1. TeZn (010) (Pmmn), d<sub>slab</sub> = 13.2 Å: PBEsol+D3(BJ) E<sub>vac</sub> − E<sub>VBM</sub> 5.10 eV [experiment: TeZn (F-43m): ionisation energy 5.79 eV]
2. Cu<sub>4</sub>Mg<sub>5</sub>Rh (P4/mmm), Al<sub>Mg</sub> (site 2 of 3), sublattice concentration 1/20: r²SCAN (remark: doubtful) substitutional energy -0.47 eV
3. Sr2LaNbN4 (Pmn21), neutral N vacancy (site 1 of 3), 32-atom cell: mBEEF theoretical largest spacing between adjacent energy levels near the Fermi level 0.887 eV, theoretical energy gap between occupied and unoccupied states 0.299 eV
4. NbTe<sub>2</sub> (P6<sub>3</sub>/mmc): rVV10 theoretical E<sub>gap</sub> 0.00 eV [experiment: NbTe2 (C2/m): band gap 0 eV (a metal, no gap)]
5. Al<sub>2</sub>GaNi<sub>4</sub>Y (R-3m): HSE (remark: doubtful: it includes the strain energy of another functional's geometry) enthalpy of formation -0.56 eV/atom
6. CuO<sub>6</sub>OsSr<sub>2</sub> (100) (I4/m), d<sub>slab</sub> = 10.7 Å: r²SCAN+D3(BJ)-ATM net magnetic moment μ 0.20 Bohr magnetons per atom
7. AgBaBi (11-20) (P6<sub>3</sub>/mmc), d<sub>slab</sub> = 9.8 Å: GGA-PBEsol conduction band minimum below the vacuum level 3.21 eV
8. Al<sub>3</sub>Co<sub>2</sub>Rh (P4/mmm): r²SCAN density of states within about 0.4 eV of the Fermi energy 0.301 states/eV per atom, degree of spin polarisation around E<sub>F</sub> 38.09 %, largest atomic spin magnetic moment 0.445 μ_B
9. Al<sub>3</sub>In<sub>2</sub>PdY<sub>3</sub> (P31m), H<sub>i</sub><sup>0</sup>, 27 atoms/cell: AM05 density of states within about 0.4 eV of the Fermi energy 0.355 states/eV per atom
10. F<sub>6</sub>Mn<sub>2</sub>Sr (10-11) (P-31m), d<sub>slab</sub> = 10.5 Å: r²SCAN+rVV10 (remark: doubtful: it includes the strain energy of another functional's geometry) specific surface energy 0.57 J m⁻²
11. B<sub>2</sub>O<sub>6</sub>SnTi (R-3), Hf<sub>Ti</sub>, sublattice concentration 1/4: PET-OMat-S (machine-learned potential) substitutional energy -1.63 eV
12. Zr3GeN2 (P63/mmc), Nb substituting for Zr (3-fold site), 1 in 18: r²SCAN density of states within about 0.4 eV of the Fermi energy 0.335 states/eV per atom
13. BiLaO<sub>6</sub>PbSn (R3): r²SCAN atomic volume 15.6 Å3/atom
14. AlInSe<sub>3</sub>, As<sub>Se</sub> (next to 3 Al) in a sheet, 2.78% As-doped: GGA-PBEsol (remark: doubtful) work function Φ 6.19 eV
15. BaCuSn (P6<sub>3</sub>/mmc), Sn<sub>i</sub><sup>0</sup>, 24 atoms per supercell, pure elements as reference: WC (remark: doubtful: it includes the strain energy of another functional's geometry) formation energy -0.67 eV
16. Cs<sub>4</sub>HITe (I4mm), v<sub>Cs</sub><sup>0</sup> (next to 1 H), 35 atoms/cell: r²SCAN maximum host-atom displacement 0.820 Å
17. AgHgRbTe<sub>2</sub> (100) (C2/m), d<sub>slab</sub> = 13.7 Å: mBEEF theoretical E<sub>gap</sub> 0.54 eV
18. Au<sub>5</sub>CaLa<sub>4</sub>, thin (110)-oriented layer, ~10 Å thick ({110} of the parent cubic lattice): HSE (remark: doubtful: this k-mesh is coarse for a metal) work function Φ 2.83 eV
19. Cr<sub>2</sub>FePt<sub>9</sub> (P4/mmm), v<sub>Fe</sub><sup>0</sup>, 48 atoms/cell: r²SCAN density of states within about 0.4 eV of the Fermi energy 0.965 states/eV per atom, degree of spin polarisation around E<sub>F</sub> 37.85 %, total spin moment m<sub>s</sub> of the cell 39.03 μ_B, largest atomic spin magnetic moment 3.612 μ_B
20. CoRh (110) (P4/mmm), d<sub>slab</sub> = 9.2 Å: HISS (remark: doubtful: the run may have ended in a false, metastable or unconverged electronic or spin state) net magnetic moment μ 1.77 Bohr magnetons per atom
21. ilmenite CdSnO3 (R-3), Al substituting for Cd, 1 in 8: LDA (remark: doubtful: it includes the strain energy of another functional's geometry) substitutional energy -3.03 eV
22. CuTe<sub>3</sub>TiTl (010) (P2<sub>1</sub>/m), d<sub>slab</sub> = 5.8 Å: PET-OMat-S (machine-learned potential) specific surface energy 0.32 J m⁻²
23. 4H-Ag (11-20) (P6<sub>3</sub>/mmc), d<sub>slab</sub> = 4.3 Å: r²SCAN+D3(BJ) (remark: doubtful) density of states within about 0.2 eV of the Fermi energy 0.447 states/eV per atom
24. Cs<sub>2</sub>Pt<sub>3</sub>S<sub>4</sub> (Fmmm): SevenNet-0+D3(BJ) (machine-learned potential) atomic volume 26.2 Å3/atom [experiment: volume 26.22 Å³/atom (diffraction)]